Computed values

Formula, Space group, System, measured, Method, Mean atomic volume [Å³ per atom]
rhombohedral Sb, R-3m, -1% biaxial strain in the (11-20) plane, "unstrained Sb (R-3m): volume = 30.21 Å³/atom (299 K, diffraction)", r²SCAN+D3(BJ)-ATM, 30.3
AlGa3N2Sb2, P3m1, -, -, DFT-LDA, 17.6
LiIrBi2O6, No. 146, -, -, DFT-LDA, 12.0
Fe2CuPt, No. 123, -, -, BEEF-vdW, 13.2
Re2SSeTe2, No. 156, -, -, r²SCAN+D3(BJ), 22.3
Ni3Sn, No. 139, -, Ni3Sn (Fm-3m): volume = 13.37 Å³/atom (diffraction), r²SCAN+rVV10, 12.4
Sr4Ga2Al, R-3m, -, -, BEEF-vdW, 34.6
Ag2TeI4, No. 87, -, -, r²SCAN+D3(BJ)-ATM, 35.7
Hf2CuIn, No. 123, -, -, WC, 18.5
ScZrP, No. 129, -, -, TPSS, 18.9
In5N2PAs2, No. 160, (0001)-plane biaxial strain: +0.8%, -, DFT (PBEsol), 22.3
PdCoSi2, No. 4, -, -, MACE-MPA-0 (machine-learned potential), 12.4